First-principles data

Au3P in P-3m1 by DFT-PBEsol → ρ_calc 14.59 g/cm^3, average nearest-neighbor distance 2.597 angstrom, unit-cell parameter a 4.292 angstrom, c-axis lattice parameter 8.870 angstrom, average distance from the Au site to the atoms in its nearest-neighbour shell 2.998 angstrom
SnGeO4 in Pmn21, -1% biaxial strain in the (010) plane by DFT-PBE → unit-cell parameter a 3.063 angstrom, unit cell dimension b 9.452 angstrom, c-axis lattice parameter 4.588 angstrom, ρ_calc 6.384 g/cm^3, average nearest-neighbor distance 1.960 angstrom, shortest bond length from Ge to its first coordination sphere 1.913 angstrom
orthorhombic CsCu2Br3 in Cmcm, -1% [010] uniaxial strain by PET-OMAD-S (machine-learned potential) → atomic volume 27.7 A^3/atom; vs observed: unstrained CsCu2Br3 (Cmcm): volume 29.52 Å³/atom (diffraction)
orthorhombic SrGa2In2 in Imm2, -2.4% isotropic strain within the (010) plane by DFT-PBE → unit-cell parameter a 4.483 angstrom, unit cell dimension b 5.001 angstrom, c-axis lattice parameter 11.35 angstrom, ρ_calc 5.959 g/cm^3, average nearest-neighbor distance 2.844 angstrom, shortest bond length from In to its first coordination sphere 2.647 angstrom
cuprite (copper(I) oxide), ε_biax = +2.4% in the (110) plane, all other strains zero by rigid-ion Morse (force field) (remark: without LO-TO splitting) → highest optical phonon frequency at Γ 613 1/cm; vs observed: unstrained Cu2O (cuprite, Pn-3m): highest zone-centre phonon 605 cm⁻¹ (single crystal, infrared reflectance with Kramers-Kronig transformation)
TiWSi4 in Amm2 by vdW-DF-cx → DOS within ~0.2 eV of EF 0.546 states/eV per atom
rhombohedral InBP2 in R3m by DFT-PBEsol → unit-cell parameter a 3.626 angstrom, c-axis lattice parameter 18.79 angstrom, ρ_calc 4.367 g/cm^3, average nearest-neighbor distance 2.117 angstrom, shortest bond length from B to its first coordination sphere 1.933 angstrom, longest B bond length in the first coordination shell 2.174 angstrom
trigonal Al3PAs2 in P3m1 by GFN1-xTB (tight binding) → atomic volume 21.5 A^3/atom